Benchmark for Sr4Fe4O11 (Cmmm)

Volume: calculated: PBEsol 11.56 Å³/atom; MACE-MPA-0 (machine-learned potential) 12.8 Å³/atom; r2SCAN+U 12.19 Å³/atom; r2SCAN 12.06 Å³/atom | measured: 12.17 Å³/atom (diffraction)